Simulation summary

At the HSE06@PBE level, lithium iridate (space group C2/m) ([001] axis strained uniaxially by +2%) shows a largest single-site spin moment (m_max) of 0.557 μ_B. In experiments on Li2IrO3 (Fddd), the ordered moment is 0.47 μB (for Ir, for a moment that rotates on an ellipse, at 5.6 K, by neutron diffraction, on a powder). At the DFT-PBEsol level, Li2MnO2F (space group Cc) (+2% biaxial strain in the (001) plane) shows a largest single-site spin moment (m_max) of 3.611 μ_B, a ΔE vs. the undeformed cell of 3.825 meV atom⁻¹ and an average in-plane stress (σxx + σyy)/2 (tensile > 0) of 3.939 GPa. According to PBE+U, CaFe2Mn2O8 (space group C2/m) has a largest single-site spin moment (m_max) of 4.270 μ_B. According to PBE+U, Be3CoFe8O16 (space group P-4m2) has a largest single-site spin moment (m_max) of 4.280 μ_B. At the DFT-r2SCAN level, Rh3MnO6 (space group Cmmm) shows a largest single-site spin moment (m_max) of 4.290 μ_B. According to PBE+U, EuB2C2 (space group P4_2/mmc) has a largest single-site spin moment (m_max) of 6.670 μ_B. At the DFT-r2SCAN level, NaMnAs (space group P4/nmm) shows a largest single-site spin moment (m_max) of 3.923 μ_B. Experiment gives NaMnAs (P4/nmm) an ordered moment of 4.01 μB (PbFCl type, for Mn, extrapolated to 0 K). At the HSE03 level, BaMnSb2 (space group I4/mmm) shows a largest single-site spin moment (m_max) of 4.234 μ_B. Experiment gives BaMnSb2 (I4/mmm) an ordered moment of 3.95 μB (for Mn, at 4 K, by neutron diffraction, on a single crystal).